Computed values

tetragonal ZrO2 [P4_2/nmc] (+0.75% (110) biaxial strain) was studied in GGA-PBE (remark: without LO-TO splitting), where its highest-frequency Γ mode without LO–TO splitting equals 615 cm⁻¹. In experiments on unstrained ZrO2 (tetragonal, P42/nmc), the highest zone-centre phonon is 648 cm⁻¹ (powder, Raman spectroscopy).
cubic RuAgO3 [Fd-3m] was studied in LDA, where its formation enthalpy equals -0.86 eV atom⁻¹.